First-principles data

Calculations on B4 MgO with GW (G0W0@PBE) yield a calculated Eg (direct) of 5.557 eV. Experiment gives MgO (Fm-3m) a band gap of 7.8 eV. With SevenNet-0 (machine-learned potential), we obtain for RePtSb (F-43m, no. 216) an E_f of 0.50 eV atom⁻¹. Calculations on Ta2Ag (P-3m1, no. 164) (on the lattice of Mo2Ag) with PBEsol+SOC yield a calculated bandgap energy of 0.00 eV. With DFT-PBE, we obtain for a sheet of BP an average in-plane Young's modulus of the sheet of 136.8 N/m. With Stillinger-Weber (force field), we obtain for ZnTe (P63mc, no. 186) (-1% biaxial strain in the (0001) plane) an atomic volume of 28.1 Å³/atom. When unstrained ZnTe (F-43m) is measured, the volume is 28.22 Å³/atom (diffraction). Calculations on ZrBeSi (P63/mmc, no. 194) (-3% biaxial strain in the (11-20) plane, other dimensions held) with DFT-PBEsol yield a calculated bandgap energy of 0.00 eV. With DFT-PBEsol, we obtain for HfCo2PdSi4 (Pm, no. 6) an average DOS within approximately ±0.2 eV of the Fermi level of 0.453 states/eV per atom. With GFN1-xTB (tight binding), we obtain for rock-salt TiN (Fm-3m) (+2% biaxial strain in the (001) plane) an atomic volume of 9.4 Å³/atom. Measurements on unstrained TiN (Fm-3m) find a volume of 9.49 Å³/atom (diffraction). With optB88-vdW, we obtain for AuIn3 (I4/mmm) an atomic volume of 24.5 Å³/atom. Calculations on In4Ga4SSe7 (P3m1, no. 156) (-1.5% biaxial strain in the (0001) plane) with r2SCAN+D3(BJ) yield an a-axis length of 3.802 Å, a unit-cell edge length c of 33.24 Å, a D_calc of 5.278 g cm⁻³, an average nearest-neighbor distance of 2.518 Å, a shortest Se–neighbor distance in the first coordination shell of 2.470 Å and a first-shell Se bond distance (max.) of 2.597 Å. Calculations on MgGeO3 (C2/m, no. 12) with DFT-PBE (remark: doubtful) yield a hole conductivity effective mass (directional harmonic mean) of 3.012 m₀. With PET-MAD-S 1.6 (machine-learned potential), we obtain for In2GaAlSb4 (P3m1) (-2.4% biaxial strain in the (0001) plane) a lowest Γ-point phonon frequency excluding acoustic modes (imaginary reported as negative) of 27.94 1/cm. With DFT-PBE, we obtain for WMo3N4 (P-6m2) an average DOS within approximately ±0.2 eV of the Fermi level of 0.351 states/eV per atom. Calculations on Cs2TlBiF6 (Fm-3m, no. 225) with DFT (LDA) yield a calculated Eg (direct) of 2.904 eV. Calculations on CoNi5Al6 (P2/m, no. 10) (-1.6% biaxial strain in the (001) plane) with DFT-PBE yield an average DOS within approximately ±0.4 eV of the Fermi level of 0.493 states/eV per atom, a spin polarization P close to the Fermi level of -0.11 %, a largest local magnetic moment (spin contribution) of 0.204 μ_B, an energy relative to the unstrained structure of 3.914 meV/atom and a mean biaxial stress (tension positive) of -3.199 GPa. Calculations on Cd2TeSe (P-4m2) (-4.5% biaxial strain in the (001) plane) with PBEsol+D3(BJ) yield a calculated bandgap energy of 0.46 eV. Calculations on PdSb4 (Ccce, no. 68) with DFT-PBEsol yield an average DOS within approximately ±0.2 eV of the Fermi level of 0.602 states/eV per atom. With DFT-PBEsol, we obtain for In2GaAlO6 (R3, no. 146) (-1.5% uniaxial strain along [1-100]) a hole conductivity effective mass (directional harmonic mean) of 1.620 m₀, an energy relative to the unstrained structure of 2.061 meV/atom and a uniaxial stress (tension positive) of -3.974 GPa. Calculations on YNb (R-3m) with LAK yield an average DOS within approximately ±0.2 eV of the Fermi level of 1.166 states/eV per atom, a ⟨vF⟩ of 4.390 10⁵ m/s and a total-energy difference E − E_Cm of 202.1 meV/atom. With GLLB-SC, we obtain for GaAl3P3As (Cm) (+2% biaxial strain in the (001) plane, other dimensions held) a calculated Eg (direct) of 2.794 eV. Calculations on ZnO (F-43m) (+3.6% shear strain between [001] and [110]) with DFT (LDA) yield an electron effective mass m* of 0.12 m₀. Experiment gives unstrained ZnO (wurtzite, P63mc) an electron mass of 0.27 m_e. With DFT-PBEsol, we obtain for GaAl3N4 (Cm, no. 8) a hole conductivity effective mass (directional harmonic mean) of 0.687 m₀. Calculations on SiGe (Pmma, no. 51) (+5.4% shear strain between [010] and [100]) with DFT-PBEsol yield a lowest Γ-point phonon frequency excluding acoustic modes (imaginary reported as negative) of 92.62 1/cm. With GW (G0W0@LDA), we obtain for Li4OS (P-43m, no. 215) a calculated Eg (direct) of 4.835 eV.